r²SCAN predicts that lithium aluminum selenide (No. 122) has a computed largest energy gap near the Fermi level of 3.540 eV and a computed electronic gap between occupied and empty levels of 3.540 eV. Measurements on LiAlSe2 (Pna21) find a band gap of 3.6 eV (powder, optical band gap). HLE17 gives the neutral germanium vacancy (site 1 of 2) in TiGe3O8 (No. 10) (48-atom cell) (remark: doubtful: the moment doesn't fit the electron count, so bands are partly filled on this k-mesh) a computed largest energy gap near the Fermi level of 1.013 eV and a computed electronic gap between occupied and empty levels of 0.000 eV. LDA predicts that the neutral silicon vacancy (site 1 of 2) in Ge7Si3 (No. 119) (50-atom cell) (remark: doubtful) has a computed largest energy gap near the Fermi level of 0.307 eV. DD-RSH-CAM predicts that In2GaAl2N5 (No. 119) has a computed largest energy gap near the Fermi level of 2.415 eV and a computed electronic gap between occupied and empty levels of 2.415 eV.